Calculated properties

Q: What does r2SCAN give for MgCaLi2N2 (space group P21/m)?
A: The average volume per atom is 12 Å³/atom.

Q: What does r2SCAN give for NaNO3 (space group Fdd2)?
A: The average volume per atom is 12 Å³/atom.
Experiment gives NaNO3 (R-3c) a volume of 12.48 Å³/atom (293 K, diffraction).

Q: What does PBE give for MgO2 (magnesium peroxide) (space group P6/mmm)?
A: The average volume per atom is 10 Å³/atom.

Q: What does HSEsol give for CdYCsSe3 (space group Cmcm)?
A: The average volume per atom is 31 Å³/atom.
Measurements on it find a volume of 30.91 Å³/atom (153 K, diffraction).

Q: What does r2SCAN give for BeNi4LuSb (space group F-43m)?
A: The average volume per atom is 15 Å³/atom.

Q: What does HSE06 give for cubic perovskite EuLiH3?
A: The average volume per atom is 11 Å³/atom.
Experimentally, it has a volume of 10.87 Å³/atom (diffraction).

Q: What does PBE give for GaRhEr (space group Pnma)?
A: The average volume per atom is 19 Å³/atom.

Q: What does r2SCAN give for Cs2AgBiBr6 (CABB) (space group Fm-3m)?
A: The average volume per atom is 36 Å³/atom.

Task: estimate the PBEsol result for Al2Fe3Mn (space group Cmmm).
Answer: average volume per atom 11 Å³/atom

Q: What does r2SCAN give for BiPb3Rb3 (space group R3c)?
A: The average volume per atom is 47 Å³/atom.

Q: What does r2SCAN give for Bi3AlLu2 (space group P63/mcm)?
A: The average volume per atom is 32 Å³/atom.

Task: estimate the r2SCAN result for PdRb2H4 (space group P42/mnm).
Answer: average volume per atom 21 Å³/atom
In experiments on it, the volume is 20.60 Å³/atom (diffraction).